At the PBE level, AgBiPBr [Pm] (at 1.5 GPa) shows a D(E) averaged from about 0.2 eV below to about 0.2 eV above EF of 0.243 states/eV per atom.

According to r2SCAN, InO6Sr2Ta [I4/m] has an a of 5.716 angstrom, a c-axis lattice parameter of 8.264 angstrom, a density of 6.973 g/cc and a ⟨dNN⟩ of 2.126 angstrom. In the lab, it shows a = 5.778, c = 8.193 Å (diffraction).

According to PBE, Ru3Co2 [P-3m1] has a density of 10.15 g/cc, a ⟨dNN⟩ of 2.411 angstrom, an a of 3.976 angstrom, a c-axis lattice parameter of 5.030 angstrom and an average nearest-neighbor distance at the 11-coordinate Co site of 2.543 angstrom.

At the PBE level, rutile chromium(IV) oxide ((110) biaxial strain, ε = -0.8%) shows a magnetization M of 0.67 μB/atom. Experiment gives unstrained CrO2 (P42/mnm) a saturation moment per atom of 0.677 μB (0 K).

According to r2SCAN, a 2D slab of tungsten(IV) selenide has an ionisation energy of 5.34 eV.

According to LDA, VC [P-6m2] (remark: doubtful) has a formation energy of -0.16 eV per atom. Measurements on VC (NaCl type, Fm-3m) find a formation enthalpy of -101.9 kJ/mol, or -0.5281 eV/atom.

At the PBEsol level, HfTi2CN2 [P3m1] shows a D(E) averaged from about 0.2 eV below to about 0.2 eV above EF of 0.355 states/eV per atom, a polarization-averaged intraband plasma energy of 5.882 eV, an ωp (basal plane) of 6.059 eV, a Drude ħω_p (c-axis component) of 5.510 eV, a direction-averaged ρλ of 9.190 10⁻¹⁶ Ω m² and a resistivity–mean free path product in the basal plane of 8.603 10⁻¹⁶ Ω m².

At the PBE+D3(BJ) level, ordered Cd0.5Zn0.5Te [P3m1] (remark: without LO-TO splitting) shows a highest Γ-point phonon frequency of 176 cm⁻¹.

At the PBE level, ordered Sn0.5Ge0.5 [P3m1] shows a volume of 30.1 Å³ per atom.

According to PBE, wurtzite Si0.5Ge0.5 has a volume of 21.9 Å³ per atom.

According to PET-OMAD-S+D3(BJ) (machine-learned potential), ordered Hf0.25Ti0.75O2 [Pmmm] (uniaxial strain ∥ [010]: -0.8%) has a volume of 10.6 Å³ per atom.

At the r2SCAN level, zirconium(IV) silicate [P2_1/c] shows an electron effective mass m* of 1.03 m0.

At the PBE+D2 level, trigonal GST147 (remark: doubtful: the gap is so narrow that the bands may be crossed or inverted) shows a computed electronic band gap of 0.09 eV. In the lab, GeSb4Te7 (amorphous) shows an optical gap of 0.5 eV (film, optical transmission).

According to PBEsol, Mn2NiSi [F-43m] (on the lattice of Mn2RuSi) has a D(E) averaged from about 0.2 eV below to about 0.2 eV above EF of 0.953 states/eV per atom, an average Fermi velocity of 1.352 10⁵ m/s, a spin polarization ratio near the Fermi energy of 45.03 % and a maximum site-projected spin moment of 2.718 μB.

According to PBEsol, AlTaO4 [Cmc21] (+6.75% shear strain between [001] and [010]) has an energy difference ΔE with respect to the unstrained lattice of 16.48 meV per atom and a shear stress σs of 6.491 GPa.

According to GW (G0W0@PBE), chalcopyrite beryllium silicon nitride (uniaxial strain ∥ [001]: +1.6%) has a computed electronic band gap of 5.06 eV.